Calculated properties

formula, space group, case, method, remark, cell volume per atom [Å³/atom], experimental value
monoclinic BiGaO3, No. 8, -, r2SCAN-L, -, 13.2, -
hexagonal Ge2Hf, No. 180, -, SevenNet-0 (machine-learned potential), -, 17.8, Ge2Hf (Cmcm): volume = 18.03 Å³/atom (diffraction)
TaWV2Ge2, P4mm, -, optB88-vdW, -, 15.2, -
rhombohedral IrPt3Rh4, No. 166, -, PET-OMat-S (machine-learned potential), -, 14.7, -
tetragonal BaCa2OP2Sr, No. 107, -, LDA, -, 23.2, -
TaAu, Cmme, -, LDA, -, 16.9, -
Mg2Zn4TeSSe4, C2/m, -, PET-MAD-S 1.6 (machine-learned potential), -, 19.9, -
orthorhombic Nb2P4TaW, No. 42, -, PET-OMat-S (machine-learned potential), -, 15.7, -
tetragonal SeTa2, No. 129, -, rVV10, -, 19.8, volume = 18.67 Å³/atom (diffraction)
tetragonal BiF2Sr2, No. 139, -, r²SCAN, -, 23.8, -
trigonal Se, No. 152, -0.75% uniaxial strain along [1-100], r2SCAN+D3(BJ), doubtful: it relaxed to a cell whose proportions differ from the given one's by over 8%, 27.0, unstrained Se (P3221): volume = 27.10 Å³/atom (diffraction)
Ti2Co, I4/mmm, at 2 GPa, OFR2, -, 13.8, Ti2Co (Fd-3m) at ambient pressure: volume = 12.70 Å³/atom (diffraction)
orthorhombic CdIn3Rh2, No. 69, -, GGA-PBEsol, -, 20.6, -
monoclinic HgMnSeTe, No. 8, -, HISS, -, 30.4, -
hexagonal RuTe2Ti6, No. 189, -, PET-OMat-S (machine-learned potential), -, 18.0, -
cubic AuCuSn, No. 216, -, GGA-PBEsol, -, 19.7, -
Ag2CdSiSSe3, Cm, -, HSE12, -, 24.9, -
orthorhombic AlHfIn3V2, No. 42, -, HSE, -, 18.2, -
cubic B3InN4, No. 215, at 3 GPa, LAK, -, 8.2, -
LiF, P63/mmc, -, WC, -, 9.5, LiF (Fm-3m): volume = 8.17 Å³/atom (diffraction)
tetragonal Ba2CuO4PdSe2Sr2, No. 119, -, HSE, -, 19.4, -
MgCd4S2Se3, R3m, -4.5% uniaxial strain along [0001], Hartree-Fock, -, 28.3, -
tetragonal AlGa2Sb3, No. 119, +3.6% uniaxial strain along [100], PET-OMat-S (machine-learned potential), -, 30.7, -
tetragonal AcCuOTe, No. 129, -, HISS, -, 21.9, -
monoclinic BeSSe5Zn5, No. 6, at 0.5 GPa, PET-MAD-S 1.6+D3(BJ) (machine-learned potential), -, 20.7, -
monoclinic CCa2GeOs2Si, No. 8, -, SCAN+rVV10, -, 17.5, -
HfIr3, Pm-3m, -, r²SCAN, -, 15.3, volume = 15.23 Å³/atom (diffraction)
monoclinic HgMgO3Zn, No. 10, -, GGA-PBEsol, -, 11.9, -
monoclinic HfO6SnSr2, No. 12, -, MACE-MPA-0 (machine-learned potential), -, 13.8, -
6H-SiC, P63mc, +2.4% biaxial strain in the (0001) plane, PET-OMat-S (machine-learned potential), -, 11.0, "unstrained SiC (6-layer polytype, P63mc): volume = 10.36 Å³/atom (diffraction)"
tetragonal AlAu2Ti, No. 123, -, optB86b-vdW, -, 16.5, -
tetragonal C4Hf3Zr, No. 139, -, GGA-PBEsol, -, 12.3, -